GGA-PBEsol predicts that SrYPt2Ga2 in No. 164 has a bulk modulus of 82 GPa.
DFT-LDA gives ordered Cs0.25K0.75H in No. 139 a mean electron mass of 0.48 m_e.
GGA-PBEsol predicts that KLiSe in No. 129 has a volume of 23.8 Å³/atom. Measurements on it find a volume of 24.62 Å³/atom (diffraction).
HSE06+D3(BJ) gives ReMoS3Te in P3m1 a calculated band gap of 0.00 eV.
HSE predicts that chalcopyrite CuBSe2 in I-42d (-3% uniaxial strain along [001]) has a volume of 16.8 Å³/atom.
HSE gives BaHfTe3 in R-3c a calculated smallest direct gap of 0.544 eV.
r²SCAN gives Sc3Se2S in Immm (+1% uniaxial strain along [001]) a density of states within about 0.2 eV of the Fermi level of 0.516 states/eV per atom, an energy relative to the unstrained cell of 0.585 meV/atom and a uniaxial stress, positive in tension of 1.014 GPa.
GGA-PBEsol gives MoNi2Cu in No. 123 a lowest optical phonon at the zone centre (negative if imaginary) of 147.4 cm⁻¹, a resistivity from phonons at 300 K (in the basal plane) of 9.954 μΩ cm, a resistivity from phonons at 300 K (along c) of 9.063 μΩ cm, an electron-phonon coupling constant λ of 0.303 and an electrons' mean free path at 300 K of 10.79 nm.